Calculated properties

Experimentally, GeP (C2/m) has a band gap of 0.9 eV. monoclinic GeP was studied in rVV10, where its theoretical band-gap energy equals 0.38 eV.
As measured, GeP4Rb4Se12 (Pca21) has a = 14.188, b = 7.357, c = 24.291 Å (293 K, diffraction, on the paper's own axes). Within vdW-DF-cx, GeP4Rb4Se12 (Pca21) is found to have an a of 14.169 Å, a b-axis length of 7.206 Å and a c of 24.175 Å.
Within r2SCAN meta-GGA, Ni3Sn4 (C2/m) is found to have an energy required to separate the solid into free neutral atoms of 4.03 eV per atom.
K3SmAs2S8 (C2/c) was studied in SCAN, where its a equals 10.418 Å, its b-axis length equals 18.895 Å, its c equals 8.852 Å and its lattice angle β equals 116.83 degrees.